Simulation summary

At the SCAN+rVV10 level, CaScPt2Ga2 in P-3m1 shows a volume of 19 Å³/atom.
According to optB86b-vdW, CaN2Cl2 in C2/m (+2.4% biaxial strain in the (001) plane) has a volume of 26 Å³/atom.
According to AM05, V2TiC2 in R-3m has a volume of 10 Å³/atom.
At the PBEsol level, ordered Sn0.4Si0.3Ge0.3 in Cm shows a volume of 26 Å³/atom.
At the PET-OMat-S (machine-learned potential) level, HgCd3Sb4As4 in R3m shows a volume of 27 Å³/atom.
According to PBEsol, lead zirconate (PbZrO3) in P21/m (under 16 GPa pressure) has a volume of 12 Å³/atom. Measurements on PbZrO3 (Pbam) at ambient pressure find a volume of 14.27 Å³/atom (100 K, diffraction).
According to PET-MAD-S 1.6 (machine-learned potential), PtCaH2 in R-3m has a volume of 14 Å³/atom.
At the r2SCAN level, GaAlSb2 in R3m (-1.2% biaxial strain in the (0001) plane) shows a volume of 29 Å³/atom.